Simulation summary

As measured, PbZrO3 (Amm2) has a volume of 14.36 Å³/atom (diffraction). Within MACE-MPA-0+D3(BJ) (machine-learned potential), PbZrO3 (Amm2) is found to have a volume of 15.0 Å³/atom.

Hf2Zr2RuRh3 intermetallic (Cm, no. 8) (2 + 2 superlattice) was studied in HSE06, where its density of states within about 0.4 eV of the Fermi level equals 0.326 states/eV per atom.

Within HSE06, Ta2Zr2In2AlGa (P4mm, no. 99) (2 + 2 superlattice) (remark: doubtful: differences from other cells or methods may come from unequal k-meshes, smearings or other settings) is found to have a density of states within about 0.4 eV of the Fermi level of 0.356 states/eV per atom.

HfSnPb intermetallic (Amm2, no. 38) (1 + 1 superlattice) was studied in LDA, where its density of states within about 0.4 eV of the Fermi level equals 0.429 states/eV per atom.

Within r2SCAN, ScTi2Co (P21/m) is found to have a mean distance from Sc to its 2 nearest neighbours of 2.621 Å.

Within PBEsol+DMFT, the scandium niobium nitride ScNbN2 (P6_3/mmc, no. 194) is found to have a largest lasting moment of a d shell in the paramagnet of 0.035 μB and a largest instantaneous moment of a d shell of 1.573 μB.

Pd2Pt2SiGe (P3m1, no. 156) (2 + 2 superlattice) was studied in r2SCAN, where its energy of formation equals -0.59 eV/atom.

Within r²SCAN-L, Nb2CrIr intermetallic (P4/mmm, no. 123) (remark: doubtful: it includes the strain energy of another functional's geometry) is found to have an energy of formation of -0.23 eV/atom.

Within HSE06, Sc2Ag2Cu2InGa (P-4m2) (2 + 2 superlattice) is found to have an energy of formation of -0.34 eV/atom.

Within r2SCAN, CoIn2 intermetallic (I4/mcm, no. 140) (remark: doubtful) is found to have an energy of formation of 0.05 eV/atom.

the thallium indium antimonide TlInSb4 (P6/mmm, no. 191) (2 + 2 superlattice) was studied in PBEsol, where its energy of formation equals 0.06 eV/atom.

the silver boride Ag2B (P6_3/mmc, no. 194) was studied in HSE06, where its calculated band gap equals 0.00 eV.

Within r2SCAN, CoAu2Ni2 intermetallic (I4mm, no. 107) is found to have a density of states within about 0.4 eV of the Fermi level of 0.991 states/eV per atom, a spin polarisation near the Fermi level of -63.49 % and a largest spin moment on one atom of 2.076 μB.

TaRuCoAl intermetallic (F-43m, no. 216) was studied in SOGGA, where its net moment equals 0.24 μB/atom.

A two-dimensional structure of InSb2Se (two layers, parallel, Sb over Se) was studied in rVV10, where its density of states within about 0.2 eV of the Fermi level equals 0.439 states/eV per atom and its binding energy of the two layers equals 0.409 J/m².

Nb2Pd (I4/mcm) was studied in PBEsol+DMFT, where its largest lasting moment of a d shell in the paramagnet equals 0.170 μB, its largest instantaneous moment of a d shell equals 1.775 μB and its mass enhancement of the quasiparticles equals 1.143.